DFT results

According to HSE, Co1 Fe2 (11-20) (No. 187) (film 4.9 angstroms in thickness) (remark: doubtful) has a work function Φ of 4.11 eV.
At the HSE level, Co1 Cu1 Ti2 (No. 225) shows an electronic DOS in a window of about ±0.4 eV centered on the Fermi energy of 0.639 states/eV per atom.
According to r2SCAN+D3(BJ), Pb_Ga in Ga1 In1 S1 Se1 (No. 12) (site fraction 1/6) has a lattice parameter a of 11.18 Å, a unit-cell edge length b of 3.889 Å, a c-axis lattice parameter of 9.692 Å, an average distance from the dopant site to its 4 nearest neighbors of 2.816 Å and a relative variation of the volume per atom of 0.837 %.
According to r²SCAN, Te_Se in Al1 C2 Hf4 Se1 (No. 187) (site fraction 1/4) has an electronic DOS in a window of about ±0.4 eV centered on the Fermi energy of 0.228 states/eV per atom.
At the HSE level, neutral P_Sb (site 2 of 3) in In8 P5 Sb3 (No. 6) (32 atoms per supercell) shows a computed HOMO-LUMO gap of 0.150 eV.
According to GGA-PBEsol, neutral V_Nb (next to 4 Ge, 2 Nb, 4 Si and 2 Ti) in Ge3 Nb4 Si5 Ti4 (No. 6) (32 atoms per supercell, pure elements as reference) has an E_f of 1.66 eV.
According to SG4, Pt8 Se5 Te3 (No. 8) has an electronic DOS in a window of about ±0.4 eV centered on the Fermi energy of 0.466 states/eV per atom.
According to LDA, Ti_Mg in Bi2 Mg1 O6 (No. 136) (site fraction 1/4) (remark: doubtful: it includes the strain energy of another functional's geometry) has an energy of substitution of -2.60 eV.
At the r2SCAN+D3(BJ)-ATM level, scheelite-type lutetium vanadate (101) (film 4.5 angstroms in thickness) shows a computed E_g of 3.96 eV. In the lab, bulk LuVO4 (I41/amd) shows a band gap of 3.79 eV (normal-incidence reflectance maximum).
According to HLE17, Ir1 Ru1 (No. 51) has a computed E_g of 0.00 eV.
At the SevenNet-0 (machine-learned potential) level, neutral Al_As (site 4 of 4) in Al7 As4 Ga1 Sb4 (No. 160) (48 atoms per supercell, pure elements as reference) shows an E_f of 2.10 eV.
According to MACE-MPA-0 (machine-learned potential), iridium diboride (No. 59) (remark: doubtful: it relaxed to a cell whose proportions differ from the given one's by over 8%) has a wavenumber of the lowest-lying optical phonon at the Brillouin zone centre (negative if imaginary) of 114.5 cm^-1.
According to HISS, calcium squarate (110) (No. 141) (film 4.9 angstroms in thickness) has an electron affinity (EA) of 2.47 eV.
According to PET-OMat-S (machine-learned potential), Co3 Sn1 Ta2 (10-10) (No. 194) (film 12.9 angstroms in thickness) has an E_surf of 2.48 J/m^2.
According to GGA-PBEsol, Heusler HfNi2Ga (110) (film 8.5 angstroms in thickness) has a computed E_g of 0.00 eV.
At the WC level, the (110) surface of Y5ScAl4 (P4/mmm) (5.0 Å film) (remark: doubtful: it includes the strain energy of another functional's geometry) shows an E_surf of 1.26 J/m^2.